{"formula": "LaAsSe", "sg": "Pnma", "xc": "PBE", "volume [Å^3/atom]": 25.9}
{"formula": "K3OI", "sg": "Pm-3m", "experiment": "volume = 29.49 Å³/atom (diffraction)", "xc": "PBE", "volume [Å^3/atom]": 31.1}
{"formula": "CsLuMnSe3", "sg": "Cmcm", "xc": "r2SCAN+rVV10", "volume [Å^3/atom]": 29.2}
{"formula": "Fr2PdBr4", "sg": "I4/mmm", "xc": "r²SCAN", "volume [Å^3/atom]": 45.5}
{"formula": "Pb3S2I2", "sg": "R-3m", "xc": "rev-vdW-DF2", "volume [Å^3/atom]": 32.6}
{"formula": "CsCr2F6", "sg": "C2", "xc": "r2SCAN+U", "volume [Å^3/atom]": 18.2}
{"formula": "MgHg4Te5", "sg": "I-4m2", "xc": "HSE06", "volume [Å^3/atom]": 35.1}
{"formula": "AgSrLuTe3", "sg": "Cmcm", "xc": "r2SCAN+rVV10", "volume [Å^3/atom]": 29.8}
{"formula": "Rb2TeS2", "sg": "C2/c", "xc": "r2SCAN+rVV10", "volume [Å^3/atom]": 31.8}
{"formula": "HgHfF6", "sg": "R-3", "xc": "r²SCAN", "volume [Å^3/atom]": 16.3}
{"formula": "ZnFe2F8", "sg": "C2/m", "xc": "r2SCAN+U", "volume [Å^3/atom]": 12.7}
{"formula": "K3Sc(O2)3", "sg": "R-3c", "xc": "r²SCAN", "volume [Å^3/atom]": 17.8}